Computed values

Q: What does LAK give for C9Si7 (P3m1, #156)?
A: The density of states N(E) averaged over approximately EF ± 0.4 eV is 0.142 states/eV per atom.

Q: What does DFT-PBEsol give for MnCrSb2O8 (Cmmm, #65) (+2.25% shear deformation between [010] and [100])?
A: The density of states N(E) averaged over approximately EF ± 0.4 eV is 0.248 states/eV per atom, the degree of spin polarisation around EF is 58.66 %, the maximum atom-resolved spin moment is 3.046 μB, the elastic strain energy is 0.677 meV per atom and the shear stress σs is 0.902 GPa.

Q: What does DFT (LDA) give for Al4Pt9Ir3 (Amm2, #38)?
A: The density of states N(E) averaged over approximately EF ± 0.4 eV is 0.659 states/eV per atom.

Task: estimate the r2SCAN+rVV10 result for TaHfSe3Te (Pm, #6).
Answer: density of states N(E) averaged over approximately EF ± 0.4 eV 0.420 states/eV per atom

Q: What does MS2 give for Cu3Mn2Ge (P63/mmc, #194) (remark: not the ground state)?
A: The density of states N(E) averaged over approximately EF ± 0.4 eV is 0.525 states/eV per atom, the degree of spin polarisation around EF is -38.22 % and the maximum atom-resolved spin moment is 3.894 μB.

Q: What does optB88-vdW give for AlIrTiCa (P4222, #93) (remark: doubtful)?
A: The density of states N(E) averaged over approximately EF ± 0.4 eV is 0.485 states/eV per atom.

Task: estimate the DFT (LDA) result for CoPt3 (C2/m) (spins parallel).
Answer: density of states N(E) averaged over approximately EF ± 0.4 eV 1.279 states/eV per atom, degree of spin polarisation around EF -27.76 % and maximum atom-resolved spin moment 1.861 μB
When CoPt3 (Pm-3m) is measured, the ordered moment is 1.64 μB (for Co, polarized neutron diffraction).

Task: estimate the r2SCAN+rVV10 result for Ge5Te6 (R-3m) (+2% biaxial strain in the (0001) plane, other dimensions held).
Answer: density of states N(E) averaged over approximately EF ± 0.4 eV 0.482 states/eV per atom, elastic strain energy 6.595 meV per atom and average in-plane stress (σxx + σyy)/2 (tensile > 0) 1.895 GPa

Task: estimate the rVV10 result for MoZrTi2S8 (P2/m, #10) (ε_[100] = -1.5%, uniaxial).
Answer: density of states N(E) averaged over approximately EF ± 0.4 eV 0.420 states/eV per atom, degree of spin polarisation around EF 5.07 %, maximum atom-resolved spin moment 0.464 μB, elastic strain energy 1.751 meV per atom and tension-positive uniaxial stress -1.855 GPa

Q: What does DFT-PBEsol give for Al2GaIn5N4As4 (Pm, #6) (cell parameters taken from In5GaAl2N4P4)?
A: The density of states N(E) averaged over approximately EF ± 0.4 eV is 0.095 states/eV per atom.

Task: estimate the BEEF-vdW result for Cd2Hg5Te7 (R-3m, #166) (cell parameters taken from Hg5Zn2Te7) (remark: doubtful).
Answer: density of states N(E) averaged over approximately EF ± 0.4 eV 0.472 states/eV per atom

Q: What does DFT-PBEsol give for Fe3N2 (I4/mmm, #139) (ferromagnetic (100) sheets with alternating magnetization)?
A: The density of states N(E) averaged over approximately EF ± 0.4 eV is 1.135 states/eV per atom, the maximum atom-resolved spin moment is 2.123 μB and the total energy with respect to the ferromagnetically initialised solution is 52.17 meV per Fe atom.

Q: What does SCAN give for InAuPd2 (P42/mmc, #131)?
A: The density of states N(E) averaged over approximately EF ± 0.4 eV is 0.337 states/eV per atom.

Task: estimate the HLE17 result for Sn2VTiS8 (P-3m1, #164) ((0001) in-plane biaxial strain of -2.4%).
Answer: density of states N(E) averaged over approximately EF ± 0.4 eV 0.232 states/eV per atom, degree of spin polarisation around EF 71.25 % and maximum atom-resolved spin moment 1.869 μB

Task: estimate the DFT-PBEsol result for WNbTaHfSi2 (Cm, #8).
Answer: density of states N(E) averaged over approximately EF ± 0.4 eV 0.633 states/eV per atom

Q: What does r2SCAN-L give for Pt5Ni2Si2Ge2 (P3m1)?
A: The density of states N(E) averaged over approximately EF ± 0.4 eV is 0.374 states/eV per atom.

Q: What does DFT-PBEsol give for TaV3Pd4 (Pmm2)?
A: The density of states N(E) averaged over approximately EF ± 0.4 eV is 0.902 states/eV per atom and the relative energy vs. I4mm ordering is -8.922 meV per atom.

Q: What does DFT-r2SCAN give for Sc2Ti2Ni7Pd5 (I-42m)?
A: The density of states N(E) averaged over approximately EF ± 0.4 eV is 0.727 states/eV per atom.

Task: estimate the DFT (LDA) result for NpSi (P21/m, #11).
Answer: density of states N(E) averaged over approximately EF ± 0.4 eV 2.378 states/eV per atom and maximum atom-resolved spin moment 2.829 μB

Q: What does DFT-r2SCAN give for Pt3Mn (P4/mmm, #123) ((001) in-plane biaxial strain of +2.4%, no out-of-plane cell relaxation)?
A: The density of states N(E) averaged over approximately EF ± 0.4 eV is 0.888 states/eV per atom, the maximum atom-resolved spin moment is 4.014 μB and the average in-plane stress (σxx + σyy)/2 (tensile > 0) is 10.29 GPa.
When unstrained Pt3Mn (phase not stated) is measured, the ordered moment is 3.6 μB (for Mn, 77 K, atomically ordered).

Q: What does MVS give for Al10Cu2MoW3 (P4/mmm, #123)?
A: The density of states N(E) averaged over approximately EF ± 0.4 eV is 0.109 states/eV per atom.

Q: What does DFT-r2SCAN give for R-phase TiNi (P-3, #147) (+1.12% shear deformation between [0001] and [1-100])?
A: The density of states N(E) averaged over approximately EF ± 0.4 eV is 1.079 states/eV per atom, the elastic strain energy is 0.233 meV per atom and the shear stress σs is 0.507 GPa.

Task: estimate the WC result for Zr2FePd (P4/mmm) (spins parallel).
Answer: density of states N(E) averaged over approximately EF ± 0.4 eV 0.880 states/eV per atom, degree of spin polarisation around EF 11.10 % and maximum atom-resolved spin moment 1.294 μB

Q: What does MS1 give for In2Ag6Ni3 (C2/m, #12)?
A: The density of states N(E) averaged over approximately EF ± 0.4 eV is 0.544 states/eV per atom.